Calculated properties

At the hybrid DFT (HSE06) level, a sheet of Sn6MgZnO8 (+1% biaxial strain in its plane) shows a computed E_g^dir of 3.649 eV.
According to rSCAN, PbSn4Te5 [I4/mmm] (+2% strain applied along the [100] axis) has a volume of 33.2 Å3/atom.
At the DFT-PBEsol level, RbBSe3 [P21/c] (biaxial ε_∥ = +0.8%, (100) plane) shows a computed E_g^dir of 1.600 eV.
According to DFT (LDA), PbRu2SnO6 [R3] has a volume of 11.0 Å3/atom.
At the PET-OMat-S (machine-learned potential) level, Cu2Fe2AsSb [P4mm] shows an elastic constant C44 of 36.12 GPa.
According to DFT-PBEsol, CdAgPO4 [Cmcm] has a hole effective mass (harmonic mean over directions) of 1.469 m_e.
According to DFT (r2SCAN), PdNi3GeSi3 [Pm] (biaxial ε_∥ = -1%, (100) plane) has a volume of 12.9 Å3/atom.
At the DFT-PBEsol level, PbMg2SeTe2 [Imm2] (+2% uniaxial strain along [010]) shows a computed E_g of 1.22 eV.
At the PBE+D3(BJ) level, Cu2InAlO4 [P-3m1] (biaxial ε_∥ = -1%, (10-10) plane) shows a computed E_g of 0.82 eV.
According to DFT-PBEsol, CaBi3 [Pm-3m] (remark: doubtful) has a density of electronic states g(E) within roughly 0.2 eV on either side of the Fermi level of 0.450 states/eV per atom and a ⟨v_F⟩ of 9.781 10⁵ m/s.
At the DFT (LDA) level, ordered Mg0.5Zn0.5Se [P63mc] (P = 4 GPa) shows a unit-cell edge length a of 3.961 Å, a c of 13.05 Å, a density of 4.638 g cm⁻³, a mean nearest-neighbor separation of 2.405 Å, a shortest center-to-vertex distance in the Mg coordination polyhedron of 2.457 Å and a d_max from Mg to its first coordination shell of 2.497 Å.
At the DFT-PBEsol level, Hf2Au3Al3 [Amm2] shows a ΔE_f of -0.46 eV/atom.
At the PET-OMAD-S (machine-learned potential) level, GaAlP2 [P3m1] shows a volume of 20.3 Å3/atom.
According to DFT-PBE, ordered W0.5Mo0.5N [P-3m1] (remark: doubtful: the cells may differ in a second way, such as a distortion that only some of them made, so their differences needn't come from the stated change) has a volume of 10.1 Å3/atom.
At the PBE+D4 level, indium(III) antimonide-I (biaxial ε_∥ = -2%, (111) plane) shows a volume of 34.3 Å3/atom. In the lab, unstrained InSb (F-43m) shows a volume of 34.12 Å³/atom (diffraction).
According to DFT-PBEsol, Be2TaVC2 [P-6m2] (+1.5% biaxial strain in the (10-10) plane) has a volume of 8.7 Å3/atom.